Computed values

[LAK] BaClPSn in R3m, two-dimensional (2D) nanosheet, thickness of 2 layers: computed band gap = 0.18 eV
[AM05] cubic AlLaO3: computed band gap = 3.40 eV; vs measured: AlLaO3 (R-3c): band gap = 5.6 eV (single crystal, optical measurement)
[rSCAN] GaGe2NaO6 in C2/c: computed band gap = 3.52 eV
[r2SCAN] Sb4Se3Te3 in Pm, two-dimensional (2D) nanosheet, 1 ML: computed band gap = 1.01 eV; vs measured: bulk Sb2Se1.5Te1.5 (alloy): optical gap = 0.09 eV (optical properties)